In3AlP2SbAs [Cm] / DFT (r2SCAN) / theoretical density 4.824 g/cc / mean nearest-neighbour (NN) spacing 2.517 Å / lattice parameter along the a axis 8.522 Å / length of lattice vector b 8.462 Å / c-axis lattice parameter 6.016 Å / β angle of the conventional unit cell 90.31 °
NiPdGe [P-62m] / DFT (r2SCAN) / theoretical density 9.730 g/cc / mean nearest-neighbour (NN) spacing 2.482 Å / lattice parameter along the a axis 6.796 Å / c-axis lattice parameter 3.043 Å / average distance between Pd and its 4 nearest neighbours 2.457 Å / average distance between Ni and its 4 nearest neighbours 2.605 Å; vs experimental value: NiPdGe (PbFCl type, P4/nmm): density = 9.74 g/cm³ (X-ray density, X-ray diffraction)
Nb₆AlGa [Pm-3] / DFT (r2SCAN) / theoretical density 7.869 g/cc / mean nearest-neighbour (NN) spacing 2.631 Å / lattice parameter along the a axis 5.168 Å / average distance between Al and its 12 nearest neighbours 2.881 Å / average distance between Ga and its 12 nearest neighbours 2.898 Å
Cu₂Ga₄P₂Se₃S [C2] / hybrid DFT (HSE06) / theoretical density 4.856 g/cc / mean nearest-neighbour (NN) spacing 2.358 Å / lattice parameter along the a axis 5.482 Å / length of lattice vector b 16.77 Å / c-axis lattice parameter 5.482 Å / β angle of the conventional unit cell 90.30 °
SrHg₂InSb [C2/m] / DFT (r2SCAN) / theoretical density 8.481 g/cc / mean nearest-neighbour (NN) spacing 2.957 Å / lattice parameter along the a axis 12.53 Å / length of lattice vector b 5.088 Å / c-axis lattice parameter 10.12 Å / β angle of the conventional unit cell 118.3 °
Na₄Ta₃NbSe₆Te₂ [Cm] / DFT (PBEsol) / theoretical density 7.201 g/cc / mean nearest-neighbour (NN) spacing 2.704 Å / lattice parameter along the a axis 31.23 Å / length of lattice vector b 3.560 Å / c-axis lattice parameter 6.164 Å / β angle of the conventional unit cell 101.4 °
Nb₂Cr₃Mo [R-3m] / DFT (r2SCAN) / theoretical density 8.284 g/cc / mean nearest-neighbour (NN) spacing 2.627 Å / lattice parameter along the a axis 4.960 Å / c-axis lattice parameter 12.36 Å / average distance between Cr and its 6 nearest neighbours 2.489 Å / average distance between Mo and its 6 nearest neighbours 2.508 Å
CoNiAgAl₃ [I4/mmm] / DFT (r2SCAN) / theoretical density 6.492 g/cc / mean nearest-neighbour (NN) spacing 2.509 Å / lattice parameter along the a axis 4.038 Å / c-axis lattice parameter 19.23 Å / average distance between Co and its 8 nearest neighbours 2.465 Å / average distance between Ni and its 8 nearest neighbours 2.465 Å
Ag4Cd2SiGeS8 [Pm] / DFT (r2SCAN) / theoretical density 4.654 g/cc / mean nearest-neighbour (NN) spacing 2.309 Å / lattice parameter along the a axis 6.632 Å / length of lattice vector b 7.721 Å / c-axis lattice parameter 7.062 Å / β angle of the conventional unit cell 90.19 °
ZrAuCu₃Ni [R3m] / DFT (r2SCAN) / theoretical density 10.93 g/cc / mean nearest-neighbour (NN) spacing 2.563 Å / lattice parameter along the a axis 4.878 Å / c-axis lattice parameter 11.89 Å / average distance between Cu and its 6 nearest neighbours 2.436 Å / average distance between Ni and its 6 nearest neighbours 2.431 Å
In₄AlBP₄As₂ [P1] / hybrid DFT (HSE06) / theoretical density 4.724 g/cc / mean nearest-neighbour (NN) spacing 2.286 Å / lattice parameter along the a axis 6.920 Å / length of lattice vector b 6.925 Å / c-axis lattice parameter 6.925 Å / average distance between B and its 4 nearest neighbours 2.079 Å
Rh5Ge3 [Pbam] / DFT (r2SCAN) / theoretical density 10.72 g/cc / mean nearest-neighbour (NN) spacing 2.430 Å / lattice parameter along the a axis 5.480 Å / length of lattice vector b 10.49 Å / c-axis lattice parameter 3.947 Å / average distance between Ge and its 6 nearest neighbours 2.488 Å; vs experimental value: density = 10.6 g/cm³ (orthorhombic, pycnometry), a = 5.42, b = 10.32, c = 3.96 Å (cell quoted from ICSD 42776, on the paper's own axes)
Zr₃PdPtNiAl₃ [P-6] / DFT (r2SCAN) / theoretical density 7.719 g/cc / mean nearest-neighbour (NN) spacing 2.637 Å / lattice parameter along the a axis 7.066 Å / c-axis lattice parameter 3.556 Å / average distance between Pt and its 9 nearest neighbours 2.779 Å / average distance between Pd and its 9 nearest neighbours 2.779 Å
Co₆NiAgCu₄ [Cm] / DFT (r2SCAN) / theoretical density 9.198 g/cc / mean nearest-neighbour (NN) spacing 2.462 Å / lattice parameter along the a axis 7.156 Å / length of lattice vector b 7.191 Å / c-axis lattice parameter 5.715 Å / β angle of the conventional unit cell 108.0 °
Fe₆NiPtN₂ [Fm-3m] / DFT (r2SCAN) / theoretical density 9.213 g/cc / mean nearest-neighbour (NN) spacing 2.066 Å / lattice parameter along the a axis 7.633 Å / average distance between Pt and its 12 nearest neighbours 2.699 Å / average distance between Ni and its 12 nearest neighbours 2.699 Å
RbAlSe₂ [Ama2] / hybrid DFT (HSE06) / theoretical density 3.068 g/cc / mean nearest-neighbour (NN) spacing 2.665 Å / lattice parameter along the a axis 6.093 Å / length of lattice vector b 12.91 Å / c-axis lattice parameter 7.442 Å / average distance between Se and its 2 nearest neighbours 2.388 Å